Computed values

B2 CoSi, in the CoAl lattice / LDA / magnetic moment per atom: 0.18 μ_B/atom
ZnNiO2 [C2/m] / LDA (remark: not the ground state) / magnetic moment per atom: 0.00 μ_B/atom
CdFeF4 [P4/mmm] / r²SCAN / magnetic moment per atom: 0.00 μ_B/atom
Ca$_{2}$NiMoO$_{6}$ [Fm$\bar{3}$m] / PBE+U / magnetic moment per atom: 0.00 μ_B/atom
Fe$_{9}$Pt$_{2}$Pd [P4/mmm], +4.5% equibiaxial strain in (100) / GGA-PBE / magnetic moment per atom: 2.18 μ_B/atom
CoPd [R$\bar{3}$m], +2% strain applied along the [0001] axis / GGA-PBEsol / magnetic moment per atom: 1.08 μ_B/atom [experimental value: unstrained CoPd (alloy, Fm-3m): saturation moment per atom 1.165 μB (magnetic induction)]
FeCo$_{2}$Mn [C2/m] / GGA-PBEsol / magnetic moment per atom: 2.02 μ_B/atom
Zr$_{2}$FeSe$_{2}$S$_{2}$ [Cm] / GGA-PBEsol / magnetic moment per atom: 0.29 μ_B/atom
TiVO$_{4}$, sheet / GGA-PBE (remark: doubtful) / magnetic moment per atom: 0.17 μ_B/atom
ordered Ba$_{0.5}$Sr$_{0.5}$Fe$_{2}$Se$_{3}$ [Amm2], FM / GGA-PBE / magnetic moment per atom: 1.14 μ_B/atom
LaGdB$_{12}$ [Fm$\bar{3}$m], +2% strain applied along the [110] axis / GGA-PBEsol / magnetic moment per atom: 0.48 μ_B/atom
PbVO$_{3}$ [P4mm], +0.75% equibiaxial strain in (001) / GGA-PBEsol / magnetic moment per atom: 0.00 μ_B/atom